DFT results

[vdW-DF3-opt1] Ca5Pt2 [C2/c] (remark: doubtful: it includes the strain energy of another functional's geometry): enthalpy of formation = -0.7 eV atom⁻¹
[DFT-PBEsol] TiAgZnIn [P4mm]: enthalpy of formation = -0.1 eV atom⁻¹
[DFT-PBEsol] InAl3P3Sb [Pm]: enthalpy of formation = -0.3 eV atom⁻¹
[PET-OMat-S (machine-learned potential)] MnFe5Ni6 [C2/m]: enthalpy of formation = 0.0 eV atom⁻¹
[SOGGA] TiRuO3 [P21/m] (remark: doubtful: it includes the strain energy of another functional's geometry): enthalpy of formation = -1.8 eV atom⁻¹
[PET-MAD-S 1.6 (machine-learned potential)] WTa4Nb2 [Cm]: enthalpy of formation = 0.0 eV atom⁻¹
[MACE-MPA-0 (machine-learned potential)] Mn5BeTe6 [Cm] (remark: not the ground state): enthalpy of formation = -0.2 eV atom⁻¹
[r2SCAN+SOC] Sc3Au2Ga4 [C2/m] (remark: doubtful: it includes the strain energy of another functional's geometry): enthalpy of formation = -0.8 eV atom⁻¹
[GAM] ordered Cs0.8K0.2H [R-3m] (remark: doubtful: it includes the strain energy of another functional's geometry): enthalpy of formation = -0.1 eV atom⁻¹
[PET-OMAD-S (machine-learned potential)] Mg2Zn3S3Te2 [R3m]: enthalpy of formation = -0.8 eV atom⁻¹
[r2SCAN+D3(BJ)-ATM] Rh5Cu [C2/m]: enthalpy of formation = 0.1 eV atom⁻¹
[DFT-r2SCAN] Ti3Ru4Zn [R-3m]: enthalpy of formation = -0.7 eV atom⁻¹
[r2SCAN+SOC] Pd8GaTe2 [P-1] (remark: doubtful: it includes the strain energy of another functional's geometry): enthalpy of formation = -0.4 eV atom⁻¹
[PET-OMAD-S (machine-learned potential)] Sc5AuAl4 [P4/mmm]: enthalpy of formation = -0.5 eV atom⁻¹
[DFT-r2SCAN] CsRb2ScF6 [Fm-3m]: enthalpy of formation = -3.5 eV atom⁻¹
[r2SCAN+D3(BJ)-ATM] CaNb2O6 [C2/m]: enthalpy of formation = -3.1 eV atom⁻¹; vs experimental value: CaNb2O6 (Pbcn): formation enthalpy = -2664 kJ/mol, or -3.068 eV/atom (powder, 298.15 K)